Benchmark for A-type Pr2O3

Lattice constant c. Calculations give 6.08 Å with revPBE+D3, 6.006 Å with DFT (PBEsol), 5.941 Å with DFT-LDA, 6.181 Å with BEEF-vdW, 6.078 Å with PBE+D3, 6.086 Å with HSE06 hybrid DFT, 6.01 Å with vdW-DF-cx, 6.241 Å with RPBE, 6.074 Å with r2SCAN meta-GGA, 6.216 Å with revPBE, 6.062 Å with r2SCAN+D4, 6.012 Å with DFT (PBE), 5.984 Å with HSE06+D3 and 6.085 Å with PBE0. Measurements give 6.01 Å (D5_2 type), 6 Å (powder X-ray diffraction) and 6.012 Å (hexagonal).

Lattice constant a. Calculations give 3.892 Å with revPBE+D3, 3.888 Å with r2SCAN+D3, 3.884 Å with HSE06 hybrid DFT, 3.89 Å with r2SCAN meta-GGA, 3.889 Å with r2SCANh, 3.834 Å with DFT (PBE), 3.887 Å with rev-vdW-DF2, 3.859 Å with HSE06+D3, 3.847 Å with DFT-LDA, 3.885 Å with PBE0, 3.864 Å with DFT (PBEsol), 3.883 Å with vdW-DF3-opt2, 3.909 Å with BEEF-vdW and 3.917 Å with rVV10. Measurements give 3.85 Å (powder X-ray diffraction), 3.86 Å (La2O3 type), 3.859 Å (trigonal) and 3.851 Å (hexagonal La2O3 type).

Formation energy. Calculations give -3.566 eV/atom with B3LYP, -3.568 eV/atom with DFT-LDA, -3.493 eV/atom with rVV10, -3.35 eV/atom with DFT (PBEsol), -3.463 eV/atom with rev-vdW-DF2, -3.567 eV/atom with optB88-vdW, -3.366 eV/atom with MS2, -3.411 eV/atom with PBE0, -3.375 eV/atom with HSE06 hybrid DFT, -3.454 eV/atom with HSEsol, -3.547 eV/atom with r2SCAN meta-GGA, -3.071 eV/atom with RPBE, -3.58 eV/atom with LAK and -3.268 eV/atom with DFT (PBE). Experiment gives -1810 kJ/mol, or -3.752 eV/atom (formation enthalpy, powder, 298.15 K, assessed solution calorimetry), -1820 kJ/mol, or -3.78 eV/atom (formation enthalpy, A-type (hexagonal), 298.15 K) and -1823 kJ/mol, or -3.779 eV/atom (formation enthalpy, A-type).